Calculated properties

crystal; symmetry; case; measured; method; remark; result
WTaS₃Se; -; sheet; -; rev-vdW-DF2; doubtful; work function 5.94 eV
BaCdN2C2S2Cl2; Pm; -; -; DFT (PBEsol); -; theoretical bandgap 2.48 eV
Ti₂CN; Pmmn, No. 59; uniaxial strain ∥ [100]: +0.8%; -; DFT (PBEsol); -; "cell length a 3.028 Å; b-axis lattice constant 4.239 Å; cell length c 6.010 Å; volumetric mass density 5.242 g cm⁻³; mean nearest-neighbour (NN) spacing 2.115 Å; minimum distance from N to its nearest neighbors 2.120 Å"
Mo₅B₂Si T2 phase; -; P = 15 GPa; -; DFT (PBEsol); -; electronic density of states near the Fermi level (within about 0.4 eV) 0.584 states/eV per atom
HfZr3Si4; Pm; -; -; DFT (PBEsol); -; "minimum distance from Zr to its nearest neighbors 2.705 Å; longest center-to-vertex distance in the Zr coordination polyhedron 2.900 Å"
CrFe₂V₂Si₃; Ibam, No. 72; -; -; DFT (PBE); -; largest atomic spin magnetic moment 1.630 μ_B
In₃P₂As; Cm, No. 8; ordering with Cm symmetry, 50% of pairs unlike; -; rSCAN; doubtful: it includes the strain energy of another functional's geometry; heat of formation -0.38 eV atom⁻¹
ScGaAl₂N₄; P-42m, No. 111; (001) biaxial strain, ε = -0.8%; -; PET-MAD-S 1.6 (machine-learned potential); -; V/N 11.6 Å3/atom
LaSbFe2O6; R32; -; -; DFT (PBEsol); -; V/N 11.0 Å3/atom
PtCuAl; I4mm, No. 107; P = 6 GPa; -; DFT (PBEsol); -; volumetric change -3.173 %
Sr2ZrMnO6; P4/mmm; -; -; DFT (PBE); "not the ground state; doubtful"; "electronic density of states near the Fermi level (within about 0.2 eV) 0.171 states/eV per atom; spin polarisation of the electronic states near the Fermi level 65.12 %"
In2BiBr; P-6m2; -; -; MS2; -; theoretical bandgap 0.00 eV
Si3C2Ge; P3m1; at 15 GPa; -; DFT (r2SCAN); -; electronic density of states near the Fermi level (within about 0.4 eV) 0.156 states/eV per atom
NiAs₂; Fm-3m, No. 225; uniaxial strain ∥ [110]: +1%; unstrained NiAs2 (Pnnm): volume = 16.29 Å³/atom (diffraction); MACE-MPA-0 (machine-learned potential); -; V/N 17.1 Å3/atom
Zn5S2SeTe2; I-4m2; -; -; DFT-LDA; -; "orientationally averaged effective hole mass (harmonic average) 0.267 m_e; VRH shear modulus G 26.57 GPa; Young's modulus (Voigt–Reuss–Hill average) 71.61 GPa; c11 122.1 GPa; c12 45.92 GPa"
IrCuAl₂; Cmme, No. 67; -; -; DFT (PBEsol); -; V/N 13.3 Å3/atom
TiTaN2; P4/mmm; +1% biaxial strain in the (001) plane; -; DFT (PBEsol); -; strain perpendicular to the (001) plane -0.396 %
L10 NiFe; P4/mmm; -1.5% biaxial strain in the (100) plane; -; SevenNet-l3i5 (machine-learned potential); -; lowest q = 0 optical phonon frequency ν_opt (minus sign if imaginary) 195.2 cm⁻¹
SiO₂; P2₁3, No. 198; -; SiO2 (quartz, P3121): band gap = 9.0 eV (approximate); HSE06@PBE; -; theoretical bandgap 7.41 eV
Sn6SiO8; P63mc; -1% uniaxial strain along [0001]; unstrained Sn6SiO8 (P63mc): volume = 18.77 Å³/atom (diffraction); PET-OMat-S (machine-learned potential); -; V/N 18.9 Å3/atom
Ga₂Al₃P₃As₂; Cm, No. 8; (100) biaxial strain, ε = -1.5%; -; PBE0@PBE; -; theoretical bandgap 2.59 eV
Mn₅SiC₂; I4/mcm, No. 140; -; -; DFT (PBE); -; magnetic moment 0.34 Bohr magnetons per atom
La2NiMnS6; Fm-3m; at 5 GPa; -; DFT (PBEsol); -; magnetic moment 0.34 Bohr magnetons per atom
Li₂PtCd; F-43m, No. 216; -; -; DFT (PBE); without LO-TO splitting; top zone-centre optical mode 349 cm⁻¹
CrCl3; -; sheet; -; HSEsol; -; theoretical bandgap 3.92 eV
LiBiTe₂; R-3m, No. 166; -; -; SevenNet-0 (machine-learned potential); -; "c44 16.82 GPa; VRH Poisson's ratio 0.287; longitudinal wave velocity of the polycrystalline aggregate 2.863 km s⁻¹; v_t (polycrystal) 1.564 km s⁻¹; Debye temperature Θ_D from the average sound velocity 167.5 K"
NbTaC₂; P4/mmm, No. 123; -; -; DFT (PBEsol); -; heat of formation -0.66 eV atom⁻¹
WAg; Pm-3m, No. 221; -; -; DFT (PBEsol); -; "electronic density of states near the Fermi level (within about 0.2 eV) 1.213 states/eV per atom; Fermi-surface average of v_F 3.853 10⁵ m/s"
Mg₃V₅Fe; C2, No. 5; -; -; DFT (PBE); -; heat of formation 0.46 eV atom⁻¹
Li₂TaNbO₆; R3, No. 146; (0001) biaxial strain, ε = +2.4%; -; DFT (PBE); -; theoretical direct band gap 3.538 eV
InSe; -; sheet; -; r²SCAN+D4+SOC; -; theoretical direct band gap 2.038 eV
HgCdSSe; P3m1, No. 156; -; -; Stillinger-Weber (force field); -; lowest q = 0 optical phonon frequency ν_opt (minus sign if imaginary) 64.78 cm⁻¹